Calculated properties

* Ir₃Pt [Cmmm, orthorhombic], +0.8% uniaxial strain along [100]: DFT-PBE volume per atom 14.8 Å^3/atom
* Pd [I4/mmm, tetragonal]: DFT (r2SCAN) volume per atom 15.2 Å^3/atom; vs measured: Pd (Fm-3m): volume 14.75 Å³/atom (diffraction)
* TiMo5N6 [C2/m]: DFT-PBE volume per atom 10.1 Å^3/atom
* CuCrO2 [C2/m]: DFT-PBEsol volume per atom 10.5 Å^3/atom; vs measured: CuCrO2 (R-3m): volume 10.91 Å³/atom (diffraction)
* ZrSiCSn [Pmm2, orthorhombic]: DFT-PBEsol volume per atom 18.1 Å^3/atom
* C3Si [R3m]: DFT-PBE volume per atom 8.2 Å^3/atom
* CdZnS₂ [P3m1, trigonal], +0.75% uniaxial strain along [1-100]: DFT-PBE volume per atom 23.1 Å^3/atom
* cubic SrRuO₃, at 10 GPa: DFT-PBE volume per atom 12.0 Å^3/atom; vs measured: SrRuO3 (Pnma) at ambient pressure: volume 12.08 Å³/atom (diffraction)
* InAlGa2S6 [Cm], -1.5% uniaxial strain along [010]: PET-OMat-S (machine-learned potential) volume per atom 20.7 Å^3/atom
* Pb3ZrO5 [I4/mcm], at 3 GPa: DFT-PBEsol volume per atom 15.4 Å^3/atom
* CuSbPCl [P3m1, trigonal], -0.75% biaxial strain in the (0001) plane: DFT (LDA) volume per atom 19.8 Å^3/atom
* Sc₅Y₂N₇ [C2/m, monoclinic]: PET-OMAD-S (machine-learned potential) volume per atom 12.1 Å^3/atom
* CoRuSi₂ [P4mm, tetragonal], at 3 GPa: PET-MAD-S 1.6 (machine-learned potential) volume per atom 11.8 Å^3/atom
* Ga₂PSb [R3m, rhombohedral]: DFT (r2SCAN) volume per atom 24.4 Å^3/atom
* Sr₂HfTiO₆ [P4/mmm, tetragonal], at 3 GPa: PET-OMAD-S (machine-learned potential) volume per atom 12.5 Å^3/atom
* Zr₂TiSnS₈ [C2/m, monoclinic]: PET-MAD-S 1.6 (machine-learned potential) volume per atom 23.0 Å^3/atom
* Sr2Hg4CdTl [R-3m]: DFT-PBE volume per atom 28.4 Å^3/atom
* RuMo3Si8 [Cmmm], -1% uniaxial strain along [010]: DFT-PBEsol volume per atom 14.9 Å^3/atom
* NiZnGa4 [C2/m], -1.5% biaxial strain in the (001) plane: MACE-MPA-0 (machine-learned potential) volume per atom 16.7 Å^3/atom
* AlCd₂ [I4/mmm, tetragonal]: AM05 volume per atom 20.3 Å^3/atom
* In₆AlAs₅Sb₂ [Cm, monoclinic], -1% uniaxial strain along [010]: PET-OMat-S (machine-learned potential) volume per atom 30.4 Å^3/atom
* Ti2Ga [P63/mmc]: DFT-PBE volume per atom 16.2 Å^3/atom; vs measured: volume 16.15 Å³/atom (diffraction)
* Ge₃Pb₅O₈ [Imm2, orthorhombic]: DFT-PBEsol volume per atom 17.8 Å^3/atom
* AlAg [R-3m, rhombohedral]: DFT-PBEsol volume per atom 16.2 Å^3/atom